Simulation summary

Formula; Symmetry; System; Theory; Result; expt.
Li2BaSnO4; I-42m; -; GGA-PBEsol; "crystal density 5.027 g/cm^3; nearest-neighbor distance averaged over all atoms 2.082 angstrom; length of lattice vector a 5.523 angstrom; unit-cell edge length c 7.231 angstrom; mean Sn-site bond distance (CN = 4) 1.977 angstrom"; -
MgYRh2Sn2; P-3m1; -; r²SCAN; "crystal density 7.675 g/cm^3; nearest-neighbor distance averaged over all atoms 2.760 angstrom; length of lattice vector a 4.449 angstrom; unit-cell edge length c 7.023 angstrom; mean Sn-site bond distance (CN = 4) 2.670 angstrom"; -
Cu9NTe3; Pm-3m; -; GGA-PBEsol; "crystal density 8.067 g/cm^3; nearest-neighbor distance averaged over all atoms 2.332 angstrom; length of lattice vector a 5.842 angstrom; Cu-site bond distance averaged over the first neighbor shell 2.637 angstrom"; -
Li2RaTiSe4; I-42m; -; GGA-PBEsol; "crystal density 4.779 g/cm^3; nearest-neighbor distance averaged over all atoms 2.568 angstrom; length of lattice vector a 7.012 angstrom; unit-cell edge length c 8.532 angstrom; mean Ti-site bond distance (CN = 4) 2.386 angstrom"; -
Ru4Co2PtNi; Amm2; -; r²SCAN; "crystal density 12.54 g/cm^3; nearest-neighbor distance averaged over all atoms 2.561 angstrom; length of lattice vector a 4.228 angstrom; unit cell dimension b 5.323 angstrom; unit-cell edge length c 9.134 angstrom; mean Pt-site bond distance (CN = 12) 2.643 angstrom"; -
ilmenite cadmium titanate; -; -; r²SCAN; "crystal density 5.805 g/cm^3; nearest-neighbor distance averaged over all atoms 1.958 angstrom; length of lattice vector a 5.260 angstrom; unit-cell edge length c 14.92 angstrom; minimum Cd–neighbor distance d_min 2.230 angstrom"; density 5.8 g/cm³ (ilmenite), a = 5.248, c = 14.906 Å (ilmenite, low-temperature form)
Co2Ti3Al3; P4/mmm; -; GGA-PBEsol; "crystal density 5.128 g/cm^3; nearest-neighbor distance averaged over all atoms 2.559 angstrom; length of lattice vector a 2.796 angstrom; unit-cell edge length c 14.19 angstrom; mean Ti-site bond distance (CN = 14) 2.856 angstrom"; -
Hf4FeCu3; P4/mmm; -; r²SCAN; "crystal density 12.09 g/cm^3; nearest-neighbor distance averaged over all atoms 2.767 angstrom; length of lattice vector a 3.197 angstrom; unit-cell edge length c 12.90 angstrom; Hf-site bond distance averaged over the first neighbor shell 2.890 angstrom"; -
C2H4N2Se2; P21/c; -; HSE06+D3; "crystal density 2.557 g/cm^3; nearest-neighbor distance averaged over all atoms 1.205 angstrom; length of lattice vector a 4.173 angstrom; unit cell dimension b 8.346 angstrom; unit-cell edge length c 8.372 angstrom; β (conventional cell) 107.6 degrees"; -
KTiTe2; R3m; -; r²SCAN; "crystal density 4.666 g/cm^3; nearest-neighbor distance averaged over all atoms 3.011 angstrom; length of lattice vector a 4.136 angstrom; unit-cell edge length c 24.66 angstrom; mean Ti-site bond distance (CN = 6) 2.862 angstrom"; -
Zr3Ru4Ge4; Immm; -; r²SCAN; "crystal density 8.839 g/cm^3; nearest-neighbor distance averaged over all atoms 2.557 angstrom; length of lattice vector a 3.933 angstrom; unit cell dimension b 6.957 angstrom; unit-cell edge length c 13.30 angstrom; Zr-site bond distance averaged over the first neighbor shell 2.922 angstrom"; -
zinc metasilicate (ZnSiO3); Cmcm; -; r²SCAN; "crystal density 5.607 g/cm^3; nearest-neighbor distance averaged over all atoms 1.852 angstrom; length of lattice vector a 2.681 angstrom; unit cell dimension b 9.265 angstrom; unit-cell edge length c 6.745 angstrom; mean Zn-site bond distance (CN = 8) 2.231 angstrom"; ZnSiO3 (amorphous): density 3.86 g/cm³ (glass)
Sn4Co2PdNi; Amm2; -; GGA-PBEsol; "crystal density 9.435 g/cm^3; nearest-neighbor distance averaged over all atoms 2.582 angstrom; length of lattice vector a 3.974 angstrom; unit cell dimension b 6.517 angstrom; unit-cell edge length c 10.30 angstrom; mean Sn-site bond distance (CN = 12) 2.943 angstrom"; -
Co2PtGa3; P4/mmm; -; GGA-PBEsol; "crystal density 11.42 g/cm^3; nearest-neighbor distance averaged over all atoms 2.521 angstrom; length of lattice vector a 2.781 angstrom; unit-cell edge length c 9.821 angstrom; mean Co-site bond distance (CN = 8) 2.482 angstrom"; -
Na2CdSiS4; I-42m; -; GGA-PBEsol; "crystal density 2.729 g/cm^3; nearest-neighbor distance averaged over all atoms 2.332 angstrom; length of lattice vector a 5.469 angstrom; unit-cell edge length c 12.81 angstrom; mean Na-site bond distance (CN = 4) 2.710 angstrom"; -
RhPt5Ni4; P4/mmm; -; r²SCAN; "crystal density 16.24 g/cm^3; nearest-neighbor distance averaged over all atoms 2.628 angstrom; length of lattice vector a 2.712 angstrom; unit-cell edge length c 18.25 angstrom; mean Ni-site bond distance (CN = 12) 2.651 angstrom"; -
C4H8CuN2O4; P2_1/c; at 6 GPa; HSE06+D3; "crystal density 2.659 g/cm^3; nearest-neighbor distance averaged over all atoms 1.162 angstrom; minimum first-shell distance around N 1.016 angstrom; first-shell N bond distance (max.) 1.017 angstrom; ΔV/V_0 -15.84 %"; -
MnFe8Ni3; Pmmm; -; GGA-PBEsol; "crystal density 8.431 g/cm^3; nearest-neighbor distance averaged over all atoms 2.429 angstrom; length of lattice vector a 3.918 angstrom; unit cell dimension b 3.929 angstrom; unit-cell edge length c 8.671 angstrom; mean Ni-site bond distance (CN = 14) 2.598 angstrom"; -
Lu2SbO2; I4/mmm; -; r²SCAN; "crystal density 9.083 g/cm^3; nearest-neighbor distance averaged over all atoms 2.425 angstrom; length of lattice vector a 3.761 angstrom; unit-cell edge length c 13.02 angstrom; mean Sb-site bond distance (CN = 20) 3.628 angstrom"; -
NbPt; Pm-3m; -; r²SCAN; "crystal density 14.15 g/cm^3; nearest-neighbor distance averaged over all atoms 2.800 angstrom; length of lattice vector a 3.233 angstrom; minimum Pt–neighbor distance d_min 2.800 angstrom"; -
Cs2RbTaS2Se2; Ccc2; -; HSE; "crystal density 4.064 g/cm^3; nearest-neighbor distance averaged over all atoms 2.740 angstrom; length of lattice vector a 10.60 angstrom; unit cell dimension b 13.08 angstrom; unit-cell edge length c 8.890 angstrom"; -
CoPdSi2; P2_1; -; r²SCAN; "crystal density 7.511 g/cm^3; nearest-neighbor distance averaged over all atoms 2.380 angstrom; length of lattice vector a 4.598 angstrom; unit cell dimension b 4.620 angstrom; unit-cell edge length c 4.614 angstrom; β (conventional cell) 91.95 degrees"; -
ordered Cs2Rb0.5K0.5Sb; P-62m; -; HSE; "crystal density 3.550 g/cm^3; nearest-neighbor distance averaged over all atoms 3.817 angstrom; length of lattice vector a 11.03 angstrom; unit-cell edge length c 11.98 angstrom; mean Sb-site bond distance (CN = 11) 4.011 angstrom"; -
double perovskite Ba2CdOsO6; -; -; GGA-PBEsol; "crystal density 7.878 g/cm^3; nearest-neighbor distance averaged over all atoms 2.149 angstrom; length of lattice vector a 8.280 angstrom; mean Os-site bond distance (CN = 6) 1.915 angstrom"; a = 8.319 Å (powder, 295 K, X-ray diffraction)